First-principles data

| compound | symmetry | method | result | experiment |
|---|---|---|---|---|
| SrCd2O3 | C2/m | HSE06 | calculated bandgap energy 2.33 eV | - |
| MgSb4Te4 | P-3m1 | r2SCAN+rVV10 | cell volume per atom 31.1 Å3/atom | - |
| Ni3V5Te8 | Pm | r2SCAN+rVV10 | cell volume per atom 22.5 Å3/atom | - |
| FeP3O9 | Cc | r2SCAN+U | cell volume per atom 12.3 Å3/atom | volume 12.08 Å³/atom (diffraction) |
| SrMnBi2 | I4/mmm | r2SCAN | cell volume per atom 30.6 Å3/atom | volume 30.32 Å³/atom (diffraction) |
| SiTe2Se2 | R-3m | r2SCAN+rVV10 | magnetic moment per atom 0.00 μ_B/atom | - |
| PbTiO4 | Pbca | r2SCAN+rVV10 | formation energy from the elements -2.17 eV atom⁻¹ | - |
| NaAgF2 | R-3m | r2SCAN | cell volume per atom 15.0 Å3/atom | - |